Calculated properties

In experiments on PbWO4 (I41/a), the volume is 14.91 Å³/atom (diffraction).
Q: What does r2SCAN+rVV10 give for scheelite-type PWO?
A: The mean atomic volume is 14.8 Å³/atom.

Q: What does rev-vdW-DF2 give for hexagonal phosphorus triiodide [P63cm]?
A: The magnetization M is 0.00 Bohr magnetons per atom.

Task: estimate the r2SCAN+rVV10 result for tetragonal Hg-Cd compound HgCd2 [I4/mmm].
Answer: density ρ 10.66 g/cm3, E_hull (compound itself excluded from the hull) -3 meV per atom, atomization energy per atom 1.15 eV per atom and DOS at E_F 0.27 per eV per atom

Task: estimate the r2SCAN+rVV10 result for tetragonal Cu2GaTe2I [I-4m2].
Answer: formation energy from the elements -0.26 eV per atom

Measurements on Cu3AsS4 (Pmn21) find a smallest direct gap of 1.44 eV (optical and photocurrent spectra).
Q: What does HSE06 give for Cu3AsS4 [Pmn21]?
A: The theoretical lowest direct bandgap is 0.96 eV.

Task: estimate the the Bethe-Salpeter equation (on r2SCAN's bands) result for ScF3 [Pm-3m].
Answer: BSE-calculated electron–hole binding energy of the lowest-lying spin-singlet exciton 2.819 eV, first bright exciton energy above S_1 93 meV, total oscillator strength f_tot of the first bright exciton 14.26 per nm³ and singlet–triplet energy gap ΔE_ST 136.4 meV

Q: What does r²SCAN give for monoclinic Na2Sr2Ti4VSi2O16(PO4) [C2]?
A: The mean atomic volume is 12.0 Å³/atom.

Task: estimate the r²SCAN result for VSbO4 [C2/c].
Answer: formation energy from the elements -2.01 eV per atom

Q: What does PBEsol give for tetragonal yttrium copper silicide YCu2Si2 [I4/mmm]?
A: The phonon contribution to the resistivity at T = 300 K along the best-conducting axis is 8.67 μΩ·cm, the resistivity anisotropy ρ_max/ρ_min is 1.10, the resistivity due to phonon scattering at 77 K, calculated with Ziman's formula is 1.17 μΩ·cm, the phonon-limited TCR at 300 K is 0.39 % per K, the τ_Drude(300 K) is 20.2 fs and the PBEsol plasma energy is 5.13 eV.

Q: What does r²SCAN give for tetragonal thallium magnesium bromide Tl2MgBr4 [I4/mmm]?
A: The r2SCAN-calculated ε_inf is 4.00.

Task: estimate the r²SCAN result for tetragonal La3Ni4As4O2 [I4/mmm].
Answer: transport spin polarization (negative if minority spins dominate) 0.0 %, minimum plasma energy ħω_p over all directions 0.38 eV, ω_p (maximum over directions) 4.20 eV, ρλ product 19.2 10⁻¹⁶ Ω m², ρ_0λ along the optimal transport axis 12.9 10⁻¹⁶ Ω m² and v_F (rms) 4.42 10⁵ m/s

Q: What does G0W0 from r2SCAN give for Li3NbS4 [P-43m]?
A: The minimum direct G0W0 band gap (r2SCAN starting point) is 5.35 eV and the r2SCAN-based G0W0 direct–fundamental gap difference is 0.28 eV.

Q: What does r2SCAN+rVV10 give for NbVS6 [P-1]?
A: The mean atomic volume is 18.4 Å³/atom.

Task: estimate the HSE06 with spin-orbit coupling result for alpha-gallium germanium telluride.
Answer: theoretical band gap 0.81 eV

Task: estimate the r2SCAN+rVV10 result for orthorhombic Tl3SCl [Pnma].
Answer: formation energy from the elements -0.64 eV per atom

Q: What does a learned potential, quasi-harmonic to first order, on a structure that the potential relaxed and DFT didn't give for cubic La-Ni-Ru compound La5Ni2Ru3 [I213]?
A: The thermal expansion coefficient along the c axis at 300 K from a machine-learned potential is 9.7 10⁻⁶/K.

Task: estimate the r²SCAN result for Rb3TbCl6 [R3].
Answer: maximum thickness-extensional electromechanical coupling k_t² 7.3 %, maximum longitudinal piezoelectric stress coefficient 0.24 C/m², maximum effective transverse piezoelectric coefficient e31,f 0.20 C/m², maximum piezoelectric energy-harvesting FOM (e31,f)²/(ε_0ε_r) 0.7 GPa and hydrostatic piezoelectric charge coefficient 16.2 pC/N

Q: What does r2SCAN, of the electrons alone, at long wavelengths give for LiSrBr3 [Cmcm]?
A: The birefringence δ is 0.017 and the optical index n is 1.836.

Task: estimate the r²SCAN result for trigonal Li2Be2SbAs [P3m1].
Answer: mean atomic volume 15.2 Å³/atom

Task: estimate the r²SCAN result for orthorhombic CsRbBr5Cl [Pmn21].
Answer: r2SCAN-calculated ε_inf 3.46

Q: What does r2SCAN+rVV10 give for ZrBrCl [P-3m1]?
A: The magnetization M is 0.00 Bohr magnetons per atom.

Q: What does r2SCAN, for the best-conducting or the mean polarisation give for tetragonal rubidium magnesium antimonide RbMg2Sb2 [I4/mmm]?
A: The threshold energy for interband transitions to give ε″ = 1 (most conductive or averaged polarisation) is 0.43 eV.

Q: What does r2SCAN+rVV10 give for LiSrBi2Br [Pmmn]?
A: The energy width of the hyperbolic regime is 1.52 eV, the CIELAB chroma C*_ab is 11, the CIE 1976 lightness (L*) is 84, the a* is 0.00, the CIELAB b* is 11 and the lowest of the three principal plasma energies is 0.40 eV.

Task: estimate the DD-r2SCANH with spin-orbit coupling result for trigonal GaNH2 [P-3m1].
Answer: bandgap difference (lowest direct − fundamental, DD-r2SCANH) 0.00 eV

Q: What does r2SCAN, from the optical spectrum give for Pd3SnPo [P-6m2]?
A: The free-carrier plasma frequency ω_p is 5.33 eV.

Q: What does r²SCAN give for BaRh2P2 [I4/mmm]?
A: The mean atomic volume is 19.8 Å³/atom.

Task: estimate the r²SCAN result for tetragonal CeThN2Te [I4mm] (temperature: 300).
Answer: four-phonon scattering rate of heat-carrying phonons normalized to their total rate at 300 K (Boltzmann equation, r2SCAN functional) 14 % and phonon mean free path at 50% cumulative lattice thermal conductivity at 300 K (BTE, r2SCAN) 22.7 nm

Q: What does PBEsol give for Ti2NbIn [Fm-3m]?
A: The density ρ is 7.23 g/cm3 and the DOS at E_F is 0.85 per eV per atom.

Q: What does rev-vdW-DF2 give for orthorhombic cadmium beryllium bromide CdBe2Br6 [Pmm2]?
A: The mean atomic volume is 26.8 Å³/atom.

Task: estimate the PBEsol result for hexagonal rubidium mercury arsenide RbHgAs [P63/mmc].
Answer: isochoric thermal pressure coefficient γ_V at 300 K calculated with PBEsol 1.76 MPa/K and adiabatic temperature rise per unit pressure at 300 K (PBEsol) 16.8 K/GPa

Q: What does Boltzmann equation in PET-MAD, on a structure that the potential relaxed and DFT didn't give for hexagonal NaHg2O2I [P6222] (temperature: 300)?
A: The coherence (tunnelling) conductivity normalised to total κ_L at 300 K (BTE, MLIP force constants) is 18 %, the 4-phonon scattering normalised by total scattering for heat-transporting modes at 300 K (phonon Boltzmann equation, MLFF) is 22 % and the κ-weighted median phonon MFP (MLIP, BTE, 300 K) is 12.4 nm.

Q: What does r²SCAN give for cubic Na-Hg compound Na3Hg [Fm-3m]?
A: The lowest of the three principal plasma energies is 5.28 eV, the α_sol (flat surface) is 23 %, the plasmonic figure of merit −ε′/ε″ at 800 nm is 1.12, the R(800 nm) is 77 %, the luminous transmittance in daylight (10 nm film) is 52 % and the 800 nm reflectivity contrast between light polarizations is 0 points.